DFT results

When PbSi3C2Ge2 (space group P-4m2) is calculated with GFN1-xTB (tight binding), the atomic volume is 17 Å³ per atom.
We ran PET-OMat-S (machine-learned potential) on MoAs2 (molybdenum diarsenide) (space group Cmc21) (pressure: 6 GPa) and found that its atomic volume is 17 Å³ per atom. Experimentally, MoAs2 (C2) at ambient pressure has a volume of 16.77 Å³/atom (diffraction).
We ran PET-OMat-S (machine-learned potential) on MnRuPt2Ni2 (space group P2/m) and found that its isotropic shear modulus μ (Hill approximation) is 76.74 GPa, its Young's modulus (Voigt–Reuss–Hill average) is 199.2 GPa, its maximum zone-centre vibrational frequency of the computational cell is 261.6 1/cm, its polycrystalline Poisson's ratio ν (Hill average) is 0.298, its longitudinal sound velocity v_l (polycrystalline) is 4.399 km/s and its polycrystalline transverse sound velocity is 2.361 km/s.
When Rb2CaPbBr6 (space group Fm-3m) is calculated with DFT-HSE06, the D_calc is 3.744 g/cm³, the average nearest-neighbor distance is 3.126 Å, the length of lattice vector a is 11.68 Å and the average distance from the Rb site to its 12 nearest neighbors is 4.129 Å.